First-principles data

At the r²SCAN level, wurtzite boron nitride (-3% biaxial strain in the (10-10) plane) shows a strain energy per atom of 38.47 meV atom⁻¹ and a mean in-plane stress (negative in compression) of -36.08 GPa.
At the mBJ level, beta-quartz germanium(IV) oxide shows an electron effective mass m* of 0.48 mₑ.
According to PBEsol, Hf2YKTe6 in Amm2, No. 38 has a DOS near E_F (about ±0.2 eV) of 0.204 states/eV per atom.
At the PET-MAD-S 1.6 (machine-learned potential) level, Pt2LaGeAs in Pmm2, No. 25 shows a ΔH_f of -1.03 eV/atom.
At the PET-OMat-S+D3(BJ) (machine-learned potential) level, In2GaAs3 in P3m1, No. 156 shows a volume per atom of 26.7 Å³/atom.
According to PBE, ZrSiO4 (zirconium(IV) silicate) in Cmmm, No. 65 has a volume per atom of 10.5 Å³/atom. Experiment gives ZrSiO4 (I41/amd) a volume of 10.91 Å³/atom (diffraction).
According to PBEsol, Mn2Co2N in Cmmm has a volume per atom of 9.9 Å³/atom.
According to PBE, Al4AsN3 in P-43m, No. 215 has a volume per atom of 13.3 Å³/atom.
At the PBEsol level, C14 Laves phase TiFe2 in P63/mmc (+2% uniaxial strain along [11-20]) shows a net magnetization of 0.38 μB per atom.
At the CHGNet 0.3.0 (machine-learned potential) level, NiCoRu in P2_1/m, No. 11 (+1.5% biaxial strain in the (100) plane) shows a strain energy per atom of 3.342 meV atom⁻¹ and a mean in-plane stress (negative in compression) of 3.071 GPa.
According to PBE+D3(BJ), PtSnS4 in P2/m, No. 10 (+2% biaxial strain in the (001) plane, other dimensions held) has a mean nearest-neighbor separation of 2.434 angstrom, a shortest S nearest-neighbour distance of 2.404 angstrom and a largest S–ligand distance in the first coordination shell of 2.597 angstrom.
According to PBEsol, NiCo4Ru5 in P4/mmm, No. 123 has a density of 11.09 g/cm³, a mean nearest-neighbor separation of 2.499 angstrom, an a-axis length of 2.987 angstrom, a lattice parameter c of 13.42 angstrom and an average nearest-neighbor distance at the 8-coordinate Ru site of 2.503 angstrom.
At the r²SCAN level, Ti2MoAlC2 in P63mc (-1% biaxial strain in the (11-20) plane) shows a DOS near E_F (about ±0.4 eV) of 0.330 states/eV per atom, a strain energy per atom of 3.424 meV atom⁻¹ and a mean in-plane stress (negative in compression) of -4.392 GPa.
According to PET-OMat-S+D3(BJ) (machine-learned potential), TaBiC2 in R3m, No. 160 has a ΔH_f of 0.75 eV/atom.
At the PBEsol level, xenotime YPO4 in I41/amd (+2.25% shear strain between [100] and [001]) shows a lowest zone-centre optic mode frequency (negative when imaginary) of 110.8 cm-1.
At the PET-OMAD-S (machine-learned potential) level, ZrSi5N8 in I-4, No. 82 (-1.5% biaxial strain in the (001) plane) shows a volume per atom of 10.4 Å³/atom.
At the TPSS level, SnSi4C5 in P3m1, No. 156 shows a harmonic mean of the directional hole effective masses of 0.584 mₑ.
According to r²SCAN, Sn4Li9 in P6_3/mmc, No. 194 (+1.6% biaxial strain in the (0001) plane) has a calculated band gap of 0.00 eV.
According to PBE+D3(BJ), zinc-blende HgSe in F-43m has a volume per atom of 29.6 Å³/atom. In the lab, it shows a volume of 28.15 Å³/atom (diffraction).
According to HSEsol, SrTiO3 in P4mm has a calculated lowest direct bandgap of 3.594 eV. Experiment gives SrTiO3 (cubic perovskite) a smallest direct gap of 3.75 eV (Γ-Γ).
At the PBEsol level, thiospinel nickel cobalt sulphide shows a volume per atom of 13.9 Å³/atom.
At the PBEsol level, γ′-AlPt3 shows a lowest zone-centre optic mode frequency (negative when imaginary) of 103.2 cm-1.
At the LAK level, Hf4SSe7 in Cm, No. 8 (-1.2% biaxial strain in the (100) plane) shows a harmonic mean of the directional hole effective masses of 0.283 mₑ.
At the TPSS level, Nb2C in Pnma (+0.8% uniaxial strain along [010]) shows a DOS near E_F (about ±0.4 eV) of 0.444 states/eV per atom.
According to LDA, YGa2AlN4 in Pm has an electron effective mass m* of 0.20 mₑ.
According to PBEsol+D3, GeSiO4 in P2_12_12, No. 18 (remark: doubtful: it includes the strain energy of another functional's geometry) has a ΔH_f of -2.26 eV/atom.
According to PBE, Ga2Cd3Pt3 in Pm, No. 6 has an average Cd-site bond length (first coordination sphere) of 2.923 angstrom.
At the r²SCAN level, Sb2RuFeO6 in C2/m, No. 12 (at 20 GPa) (remark: doubtful) shows a net magnetization of 0.34 μB per atom.
According to PBEsol, Al2IrRh in P4/mmm, No. 123 has a volume per atom of 13.3 Å³/atom.
At the HSE06@PBE level, wurtzite magnesium telluride in P6_3mc, No. 186 (at 3 GPa) shows a calculated band gap of 3.65 eV. In experiments on MgTe (β, wurtzite, P63mc) at ambient pressure, the band gap is 3.49 eV (direct).
At the PET-OMAD-S (machine-learned potential) level, Ga4Se3Te3 in C2/m, No. 12 (remark: doubtful: it includes the strain energy of another functional's geometry) shows a ΔH_f of -0.27 eV/atom.
According to MACE-MPA-0 (machine-learned potential), Cu3Mn in Pm-3m, No. 221 (remark: not the ground state) has a ΔH_f of 0.09 eV/atom.